{"formula": "AlSCl", "case": "neutral point defect V_S in a sheet, 36-atom cell", "xc": "HSEsol", "remark": "doubtful", "electron affinity [eV]": 5.0}
{"formula": "SnSe", "sg": "P2₁/m, no. 11", "case": "2D sheet, 2 layers", "xc": "HSE06 hybrid DFT", "remark": "doubtful: the cells may differ in a second way, such as a distortion that only some of them made, so their differences needn't come from the stated change", "electron affinity [eV]": 3.4, "measured": "SnSe (orthorhombic (GeS-type, Pnma)): electron affinity 4.03 eV ((100) face, photoemission plus optical absorption)"}
{"formula": "ordered Cs₀.₂₅Rb₀.₇₅Au (101̄0) surface", "sg": "R3̄m, no. 166", "case": "8.3 Å film", "xc": "DFT (PBEsol)", "electron affinity [eV]": 2.5}
{"formula": "NaLi₄NBr₂ (112̄0) surface", "sg": "R3̄m, no. 166", "case": "7.6 Å film", "xc": "r²SCAN+D3(BJ)-ATM", "electron affinity [eV]": 1.8}
{"formula": "ordered Ga₀.₈Al₀.₂Sb (100) surface", "sg": "I4̄, no. 82", "case": "4.8 Å film", "xc": "WC", "electron affinity [eV]": 4.2}
{"formula": "InSnI₃ (110) surface", "sg": "C2/m, no. 12", "case": "8.6 Å film", "xc": "DFT (PBEsol)", "electron affinity [eV]": 3.6}
{"formula": "Li₃CuCl₄ (112̄0) surface", "sg": "R3m, no. 160", "case": "9.5 Å film", "xc": "r²SCAN+D3(BJ)", "electron affinity [eV]": 2.3}
{"formula": "NaInSe2", "sg": "R-3m", "case": "(11-20) surface, 4.0 Å film", "xc": "PBE0@PBE", "electron affinity [eV]": 2.8}